DFT results

C28H12F4N4O2S2 (#2), at 4 GPa
functional: HSE06+D3
atomic volume: 9.5 A^3/atom
measured: C28H12F4N4O2S2 (P-1) at ambient pressure: volume 11.58 Å³/atom (298 K, diffraction)

alpha-WB (I41/amd)
functional: HISS
atomic volume: 10.2 A^3/atom
measured: volume 10.27 Å³/atom (diffraction)

Ho5Eu3Rh2Cd2 (F-43m)
functional: PBE+U
atomic volume: 28.2 A^3/atom

MgCd3Zn2Se6 (#8), ε_biax = -1% in the (001) plane
functional: PET-OMat-S (machine-learned potential)
atomic volume: 27.0 A^3/atom

VS2 (P-3m1)
functional: rev-vdW-DF2
atomic volume: 16.7 A^3/atom

NaLiSc2S4 (P3m1), -1.5% biaxial strain in the (0001) plane
functional: PBEsol
atomic volume: 18.3 A^3/atom

SrCoGaO6 (#163)
functional: r2SCAN
atomic volume: 13.0 A^3/atom

BaCrF6 (#166), ferromagnetic (10-10) planes stacked antiferromagnetically
functional: PBEsol
atomic volume: 13.6 A^3/atom
measured: BaCrF6 (R-3m): volume 13.83 Å³/atom (diffraction)

Ti3Ru2Cu (#123), +2.4% [001] uniaxial strain
functional: SG4
atomic volume: 14.3 A^3/atom

KBaMo6Se6 (#174)
functional: r2SCAN+SOC
atomic volume: 22.9 A^3/atom

BeCdZnSe3 (Imm2), -3.6% uniaxial strain along [010]
functional: MACE-MPA-0 (machine-learned potential)
atomic volume: 22.9 A^3/atom

B-Ta2O5 (#15), +1.5% [100] uniaxial strain
functional: WC
atomic volume: 11.9 A^3/atom
measured: unstrained Ta2O5 (Pmmm): volume 12.73 Å³/atom (diffraction)

CaAgSb (#62), ε_biax = +0.5% in the (001) plane
functional: PET-OMAD-S (machine-learned potential)
atomic volume: 24.1 A^3/atom
measured: unstrained CaAgSb (Pnma): volume 24.75 Å³/atom (diffraction)

K3Na6SbAs2O12 (#23)
functional: SevenNet-0 (machine-learned potential)
atomic volume: 16.4 A^3/atom

B19 TiPd (#51), -1.2% [100] uniaxial strain
functional: SevenNet-l3i5 (machine-learned potential)
atomic volume: 15.8 A^3/atom
measured: unstrained TiPd (Pm-3m): volume 16.08 Å³/atom (diffraction)

C12H4I4Se2S4 (#2), at 4 GPa
functional: rVV10
atomic volume: 15.5 A^3/atom

La2YO2 (#139), +3.6% [100] uniaxial strain
functional: PET-MAD-S 1.6 (machine-learned potential)
atomic volume: 28.5 A^3/atom

InCuPbS3 (#40)
functional: PET-OMat-S (machine-learned potential)
atomic volume: 21.4 A^3/atom

Ca6SnSiO2 (#123), ε_biax = -1.2% in the (110) plane
functional: SevenNet-l3i5 (machine-learned potential)
atomic volume: 21.6 A^3/atom

Ir4Cu (I4/m)
functional: PBEsol
atomic volume: 13.6 A^3/atom

BiIn2FeO6 (#146)
functional: r2SCAN
remark: not the ground state
atomic volume: 12.9 A^3/atom

Zr3Co3Zn2Hg (#40), ordered Pm structure with 67% unlike-atom pairs
functional: MACE-MPA-0 (machine-learned potential)
atomic volume: 16.3 A^3/atom

PbHgS2 (#156), at 2 GPa
functional: PBEsol
atomic volume: 28.3 A^3/atom

C4H5ClN2O4 (#14), at 3 GPa
functional: r2SCAN+D3(BJ)
atomic volume: 8.9 A^3/atom
measured: C4H5ClN2O4 (P21/c) at ambient pressure: volume 10.63 Å³/atom (294 K, diffraction)